{"formula": "tetragonal RhSn2", "sg": "#140", "case": "Ni-on-Sn substitution (Ni_Sn), 1 in 16", "xc": "SG4", "density of states within about 0.4 eV of the Fermi level [states/eV per atom]": 0.491}
{"formula": "tetragonal Sc4RuAg3", "sg": "#123", "case": "neutral Sc vacancy (V_Sc) (13-fold site), 32-atom cell", "xc": "r²SCAN", "mean outward shift of the defect site's first shell of neighbours [Å]": -0.076, "largest shift of a host atom [Å]": 0.352}
{"formula": "tetragonal YNi4As2", "sg": "#136", "case": "neutral As vacancy (V_As), 28-atom cell", "xc": "HSEsol", "density of states within about 0.4 eV of the Fermi level [states/eV per atom]": 0.496}
{"formula": "monoclinic AgCu8In3", "sg": "#8", "case": "neutral In vacancy (V_In) (next to 1 Ag, 12 Cu and 3 In), 36-atom cell, from the pure elements", "xc": "HSE06", "remark": "doubtful: it includes the strain energy of another functional's geometry", "defect formation energy [eV]": 1.1}
{"formula": "monoclinic Sc3SiSe2", "sg": "#15", "case": "(010) surface plane, 5.7 Å film", "xc": "r2SCAN+SOC", "density of states within about 0.2 eV of the Fermi level [states/eV per atom]": 0.551}
{"formula": "orthorhombic barium zincate", "sg": "#33", "case": "(100) surface plane, 12.6 Å film", "xc": "MS0", "electron affinity [eV]": 0.7}
{"formula": "orthorhombic HfPdSi", "sg": "#62", "xc": "r²SCAN", "energy of formation [eV per atom]": -1.0}
{"formula": "HfTi4MoN6", "sg": "C2/m", "case": "neutral N vacancy (next to 2 Hf and 4 Ti), 36-atom cell, from the pure elements", "xc": "BEEF-vdW", "remark": "doubtful: it includes the strain energy of another functional's geometry", "defect formation energy [eV]": 2.7}
{"formula": "tetragonal Nb2FePtSn2", "sg": "#122", "case": "neutral Nb-on-Fe antisite (Nb_Fe), 24-atom cell", "xc": "vdW-DF-cx", "remark": "doubtful: the moment doesn't fit the electron count, so bands are partly filled on this k-mesh", "net spin moment of the cell [μB]": 1.349, "largest spin moment on one atom [μB]": 0.244}
{"formula": "monoclinic Co3Al4", "sg": "#12", "xc": "HISS", "density of states within about 0.4 eV of the Fermi level [states/eV per atom]": 0.443}
{"formula": "hexagonal Ti3TaC2", "sg": "#194", "case": "F-on-C substitution (F_C), 1 in 16", "xc": "HSE06", "density of states within about 0.4 eV of the Fermi level [states/eV per atom]": 0.463}
{"formula": "CsCl-type VRu", "case": "(110) surface plane, 6.3 Å film", "xc": "r²SCAN", "work function [eV]": 4.7}
{"formula": "monoclinic aluminum niobate", "experimental value": "a = 12.156, b = 3.735, c = 6.489 Å (X-ray powder diffraction, on the paper's own axes)", "xc": "r²SCAN", "lattice constant a [Å]": 12.13, "lattice constant b [Å]": 3.764, "lattice constant c [Å]": 6.481, "β of the conventional cell [°]": 107.8}
{"formula": "theta-aluminum oxide", "case": "(100) surface plane, 5.7 Å film", "experimental value": "Al2O3 (phase not stated): mean surface energy 0.905 J/m² (face)", "xc": "MACE-MPA-0 (machine-learned potential)", "surface energy [J/m²]": 0.6}
{"formula": "orthorhombic NiAg11Sn4", "sg": "#25", "case": "Bi-on-Sn substitution (Bi_Sn) (site 1 of 4), 1 in 8", "xc": "r²SCAN", "density of states within about 0.4 eV of the Fermi level [states/eV per atom]": 0.319}
{"formula": "Au3CuSn4", "sg": "P-3m1", "case": "Bi substituting for Sn (site 1 of 4), 1 in 24", "xc": "LDA", "density of states within about 0.4 eV of the Fermi level [states/eV per atom]": 0.364}
{"formula": "monoclinic TiSnTaS6", "sg": "#8", "case": "neutral interstitial Sn (Sn_i), 27-atom cell", "xc": "optB88-vdW", "density of states within about 0.4 eV of the Fermi level [states/eV per atom]": 0.418}
{"formula": "tetragonal sodium orthoantimonate", "sg": "#91", "xc": "SevenNet-0 (machine-learned potential)", "shear modulus (Hill average) [GPa]": 40.83, "Young's modulus (Hill average) [GPa]": 101.5, "elastic constant C11 [GPa]": 132.1, "elastic constant C12 [GPa]": 20.23, "elastic constant C13 [GPa]": 43.12, "elastic constant C33 [GPa]": 115.4}
{"formula": "hexagonal ScCu3Ga2", "sg": "#194", "case": "Hf-on-Sc substitution (Hf_Sc), 1 in 6", "xc": "r2SCAN+rVV10", "density of states within about 0.4 eV of the Fermi level [states/eV per atom]": 0.333}
{"formula": "monoclinic CaGeTe2", "sg": "#6", "case": "Ga-on-Ge substitution (Ga_Ge), 1 in 8", "xc": "r²SCAN", "lattice constant a [Å]": 4.530, "lattice constant b [Å]": 4.327, "lattice constant c [Å]": 6.366, "mean distance from the doped site to its 3 nearest neighbours [Å]": 2.845, "change in volume per atom [%]": -0.243}
{"formula": "Ag6InAl", "sg": "R-3", "case": "neutral In interstitial, 32-atom cell, from the pure elements", "xc": "TM", "remark": "doubtful: it includes the strain energy of another functional's geometry", "defect formation energy [eV]": -0.4}
{"formula": "hexagonal Ag3Sn", "sg": "#194", "xc": "HSE06", "density of states within about 0.4 eV of the Fermi level [states/eV per atom]": 0.190}
{"formula": "tetragonal MgTi2Pt2", "sg": "#127", "case": "(101) surface plane, 9.6 Å film", "xc": "PBEsol", "remark": "doubtful: the cells may differ in a second way, such as a distortion that only some of them made, so their differences needn't come from the stated change", "surface energy [J/m²]": 1.9}
{"formula": "orthorhombic MnCrGa", "sg": "#42", "xc": "MACE-MPA-0 (machine-learned potential)", "energy of mixing from Mn2Ga and Cr2Ga in the I4/mmm structure [meV/atom]": -25.51}